Calculated properties

compound & space group & system & lab value & theory & calculated band gap [eV] \\
\hline
La1 O6 Os1 Rb2 (110) surface & Fm$\bar{3}$m, cubic & 9.0 Å thick & - & r2SCAN meta-GGA & 0.00 \\
As2 Ca1 Hg1 Sr1 & Cmc2$_1$, orthorhombic & - & - & DFT (PBEsol) & 0.17 \\
molybdenum hemicarbide (110) surface & Pbcn, orthorhombic & 3.7 Å thick & bulk Mo2C (Pbcn): band gap = 0 eV (a metal, no gap) & DFT (PBEsol) & 0.00 \\
Al3 Cu4 N4 Sc1 Sr4 & I4mm, tetragonal & - & - & HSE06 hybrid DFT & 0.00 \\
Al1 Ir1 Mg1 Rh1 (110) surface & F$\bar{4}$3m, cubic & 6.4 Å thick & - & optB88-vdW & 0.00 \\
lithium hexachlorohafnate & R$\bar{3}$, rhombohedral & nanosheet, 2-layer slab & - & r2SCAN+D3(BJ) & 4.74 \\
Pd6CuAl2 & Fmmm & (100) surface, 4.0 Å film & - & HSE12s & 0.00 \\
Gd1 In1 Pt2 & P6$_3$/mmc, hexagonal & - & - & HSE06 hybrid DFT & 0.00 \\